We ran PET-OMat-S (machine-learned potential) on MnPt7Si2 (manganese platinum silicide) in I4/mmm and found that its volume is 15.6 Å³ per atom. When LiGe6 (lithium germanide) in Cmcm is calculated with HSE, the volume is 21.9 Å³ per atom. We ran GFN1-xTB (tight binding) on laitakarite (Bi4Se3) (uniaxially strained by -2.4% along [0001]) and found that its volume is 27.3 Å³ per atom. In experiments on unstrained Bi4Se3 (R-3m), the volume is 30.08 Å³/atom (diffraction). We ran r²SCAN on Hg2Zn5S5Se2 in R3m (biaxially strained by -0.8% in the (0001) plane) and found that its volume is 22.0 Å³ per atom. When Ag3SH2 in Immm is calculated with SevenNet-l3i5 (machine-learned potential) (remark: doubtful: it relaxed to a cell whose proportions differ from the given one's by over 8%), the volume is 14.2 Å³ per atom. We ran GGA-PBEsol on SrIrNi intermetallic in Imma and found that its volume is 17.4 Å³ per atom. When La3RuSn intermetallic in Pm-3m (pressure: 1 GPa) is calculated with r²SCAN, the volume is 31.5 Å³ per atom. We ran r²SCAN on Sc2GeO5 in C2/c (uniaxially strained by -2% along [010]) and found that its volume is 12.6 Å³ per atom. Experiment gives unstrained Sc2GeO5 (C2/c) a volume of 12.69 Å³/atom (diffraction). We ran GGA-PBEsol on D024 TiPt3 in P63/mmc and found that its volume is 14.8 Å³ per atom. As measured, TiPt3 (P-3m1) has a volume of 14.61 Å³/atom (diffraction). We ran r2SCAN+rVV10 on BF2 in P42/mnm (remark: doubtful: two programs disagree under rev-vdW-DF2) and found that its volume is 11.1 Å³ per atom. In the lab, BF2 (P21/c) shows a volume of 14.07 Å³/atom (diffraction). When C14H12N2S4 in P-1 (at 2 GPa) is calculated with rVV10, the volume is 10.1 Å³ per atom. When Ag2ZnBr2I2 in P1 is calculated with r²SCAN, the volume is 32.9 Å³ per atom. When Ta8NiC4S8 in R-3m (+1% biaxial strain in the (0001) plane) is calculated with GGA-PBEsol, the volume is 14.9 Å³ per atom. When ordered TiSi0.5Ge0.5 in C2/m (biaxially strained by +0.5% in the (100) plane) is calculated with PET-OMat-S (machine-learned potential), the volume is 15.5 Å³ per atom. We ran r²SCAN on W3Ta2NbAl2 intermetallic in Pm and found that its volume is 16.3 Å³ per atom. We ran r²SCAN on HgIn2PbI3Cl in P-1 (P1-ordered, unlike-pair fraction 47%) and found that its volume is 37.2 Å³ per atom. We ran r²SCAN on FrCsMnF5 (francium cesium manganese fluoride) in Pmmm and found that its volume is 22.2 Å³ per atom. When tetragonal manganese mononitride is calculated with r²SCAN, the volume is 9.2 Å³ per atom. When Ba3Sc2HfO9 (barium scandium hafnium oxide) in P-3m1 (biaxially strained by +1% in the (0001) plane) is calculated with r²SCAN, the volume is 14.8 Å³ per atom. When indium arsenide in P-6m2 is calculated with HSE, the volume is 22.2 Å³ per atom. In experiments on InAs (F-43m), the volume is 27.79 Å³/atom (diffraction). We ran LDA on PdSnSe4 (palladium tin selenide) in C2/m (starting from the C2/m structure) and found that its volume is 22.0 Å³ per atom. When Nb6FeSb2 in P-62m is calculated with r²SCAN, the volume is 18.2 Å³ per atom. We ran GGA-PBEsol on Heusler MnPd2In (biaxially strained by +3% in the (001) plane) and found that its volume is 15.7 Å³ per atom. When stannite Cu2HgGeS4 is calculated with HSE, the volume is 20.2 Å³ per atom. Experiment gives Cu2HgGeS4 (I-42m) a volume of 19.84 Å³/atom (diffraction). We ran PET-OMAD-S (machine-learned potential) on Ag8Si (silver silicide) in I4/mmm and found that its volume is 16.4 Å³ per atom. We ran r²SCAN on Au7Cu2In2 intermetallic in Immm and found that its volume is 17.9 Å³ per atom. When LiAgScAlSe4 in Ama2 is calculated with GGA-PBEsol, the volume is 24.8 Å³ per atom. We ran GGA-PBEsol on Y3Au2Cu3 intermetallic in P-62m and found that its volume is 19.8 Å³ per atom. When TaNi2B4 (tantalum nickel boride) in Immm is calculated with GGA-PBEsol, the volume is 8.5 Å³ per atom. We ran WC on Cu2ZrTe3 (copper zirconium telluride) in Imm2 (pressure: 2 GPa) and found that its volume is 27.6 Å³ per atom. When La2NiZrO6 (lanthanum nickel zirconium oxide) in R-3 is calculated with CHGNet 0.3.0 (machine-learned potential) (remark: not the ground state), the volume is 13.4 Å³ per atom. We ran PET-MAD-S 1.6+D3(BJ) (machine-learned potential) on beta-RbCuC2 and found that its volume is 24.3 Å³ per atom. Measurements on RbCuC2 (P4/mmm) find a volume of 24.47 Å³/atom (diffraction).